[PET-MAD-S 1.6 (machine-learned potential)] ordered Hf0.2Zr0.8N [C2/m, No. 12], V_{Zr}^0 defect (site 2 of 2), pure-element reservoirs, 30-atom supercell: E_f = 2.36 eV
[rSCAN] CsRbCu2O4 [Amm2], (010) surface, 5.1 Å film: ionization potential (IP) = 3.22 eV
[PBE+D3(BJ)] ordered Ga1.5Al0.5NP [P3m1, No. 156], C_{N} defect (next to 3 Al and 1 Ga), on 1 of 8 sublattice sites (remark: doubtful): net μ_spin per cell = 0.001 μ_B, largest local magnetic moment (spin contribution) = 0.000 μ_B
[PW91] Fe7Ni [Cmmm, No. 65]: mean density of states in a window of roughly ±0.4 eV centred on EF = 1.103 states/eV per atom, spin polarization around the Fermi energy = -7.83 %, largest local magnetic moment (spin contribution) = 2.379 μ_B
[DFT (LDA)] Fe8SeSTe6 [Amm2]: magnetic moment = 0.88 μB/atom
[HSE06@PBE] zinc-blende InP [F-43m]: calculated largest energy gap near the Fermi level = 1.468 eV, calculated energy of the lowest unoccupied state relative to the highest occupied state = 1.468 eV; vs experimental value: band gap = 1.34 eV (zincblende, 300 K, direct)
[LAK] LaYO3 (lanthanum yttriate) [P3m1, No. 156], (11-20) facet, 7.6 Å thick layer: ionization potential (IP) = 4.43 eV
[HSE06@PBE] periclase (magnesia), (1 1 0) facet, 14.9 Å thick layer: electron affinity (EA) = 2.25 eV; vs experimental value: MgO (Fm-3m): electron affinity = 1.2 eV
[PBE0] ordered In0.25Ga0.5Al0.25As [P3m1, No. 156]: calculated largest energy gap near the Fermi level = 1.497 eV, calculated energy of the lowest unoccupied state relative to the highest occupied state = 1.497 eV
[DFT-PBEsol] Ti2SiGe [C2/m], (100) surface, 4.4 Å film: surface energy σ = 1.13 J m⁻²
[DFT-PBE] NaGeSiN3 [Cm, No. 8]: average volume per atom = 11.7 Å^3/atom
[DFT (LDA)] MoN [I4/mmm], (101) surface, 5.5 Å film: work function = 4.76 eV; vs experimental value: MoN (phase not stated): work function = 5.33 eV (capacitor top electrode material)
[DFT-PBEsol] WMoSi4 [P4/mmm], (110) surface, 6.8 Å film: surface energy σ = 2.48 J m⁻²
[DFT-PBEsol] CsMnP [P4/nmm, No. 129]: magnetic moment = 0.55 μB/atom
[PW91] SrZn2As2 [P-3m1, No. 164]: calculated Eg = 0.34 eV
[DFT-PBEsol] ordered Sn0.4Si0.6C [R3m, No. 160], V_{C}^0 defect (site 4 of 5), pure-element reservoirs, 30-atom supercell: E_f = 3.61 eV
[r2SCAN+rVV10] Hf2NbN3 (0 0 1) surface [Cmcm, No. 63], 4.5 Å thick layer (remark: doubtful: it includes the strain energy of another functional's geometry): surface energy σ = 1.68 J m⁻²
[DFT-PBEsol] CoPd2Ni [Pmm2, No. 25]: mean density of states in a window of roughly ±0.4 eV centred on EF = 1.196 states/eV per atom, spin polarization around the Fermi energy = -63.24 %, largest local magnetic moment (spin contribution) = 1.973 μ_B
[PBE+D3(BJ)] HfVS4 [P-3m1, No. 164], Ta_{Hf} defect, on 1 of 4 sublattice sites: substitution energy E_sub = 1.30 eV
[r2SCAN+D3(BJ)] SnSe2 [P6222], (11-20) surface, 10.0 Å film: work function = 5.30 eV; vs experimental value: SnSe2 (1T (CdI2-type), P-3m1): work function = 5.35 eV (film, (001) face, UPS)
[DFT (LDA)] ordered Ge0.5Si2.5N4 [I-4, No. 82], S_{N} defect (next to 1 Ge and 2 Si), on 1 of 16 sublattice sites (remark: doubtful: it includes the strain energy of another functional's geometry): substitution energy E_sub = 4.86 eV
[DFT (LDA)] PbSnS2 (11-20) surface [R-3m, No. 166], 8.4 Å thick layer: ionization potential (IP) = 4.81 eV
[DFT-PBE] zinc-blende aluminium nitride (1 1 0) surface, 7.7 Å thick layer: calculated Eg = 2.30 eV; vs experimental value: bulk AlN (zinc blende, F-43m): band gap = 5.34 eV (indirect)
[MACE-MPA-0 (machine-learned potential)] ferroelectric sodium nitrite (1 1 0) surface, 9.1 Å thick layer: surface energy σ = 0.19 J m⁻²